Simulation summary

1. tantalum vanadium carbide (TaVC) [#156]: r2SCAN meta-GGA mean atomic volume 12.4 Å³ per atom
2. LuSiI [#164]: r2SCAN+rVV10 mean atomic volume 26.1 Å³ per atom
3. barium strontium hafnium oxide (BaSrHf2O6) [#63]: r2SCAN meta-GGA mean atomic volume 14.2 Å³ per atom
4. lithium chromium sulfide (LiCrS2) [#141]: r2SCAN meta-GGA mean atomic volume 15.7 Å³ per atom [experiment: LiCrS2 (P-3m1): volume = 15.57 Å³/atom (diffraction)]
5. barium nickel oxide (BaNiO2) [#63]: r2SCAN+U+rVV10 mean atomic volume 15.4 Å³ per atom [experiment: volume = 15.66 Å³/atom (diffraction)]
6. Cs2PdAuCl5 [P4/mmm]: HSE06 hybrid DFT mean atomic volume 31.7 Å³ per atom
7. tellurium monoiodide [#12]: r2SCAN+rVV10 mean atomic volume 40.2 Å³ per atom [experiment: volume = 37.97 Å³/atom (diffraction)]
8. scandium zirconium sulfide (ScZr3S6) [#12]: r2SCAN meta-GGA mean atomic volume 20.6 Å³ per atom
9. potassium palladium telluride (K2Pd3Te4) [#166]: r2SCAN+rVV10 mean atomic volume 31.3 Å³ per atom
10. LiAtCl6 [#148]: r2SCAN+rVV10 mean atomic volume 25.0 Å³ per atom
11. rubidium ruthenium phosphide (RbRu2P2) [#139]: r2SCAN+rVV10 mean atomic volume 20.9 Å³ per atom
12. SrIn3Sn2 [Cmmm]: r2SCAN meta-GGA mean atomic volume 28.1 Å³ per atom
13. calcium chloride [#227]: DFT-LDA mean atomic volume 28.4 Å³ per atom [experiment: CaCl2 (Pnnm): volume = 28.09 Å³/atom (diffraction)]
14. LiUF6 [R-3]: r2SCAN+U mean atomic volume 14.1 Å³ per atom
15. half-Heusler LiCdSb: r2SCAN meta-GGA mean atomic volume 22.0 Å³ per atom
16. LiNbIrIn intermetallic [#216]: r2SCAN meta-GGA mean atomic volume 15.9 Å³ per atom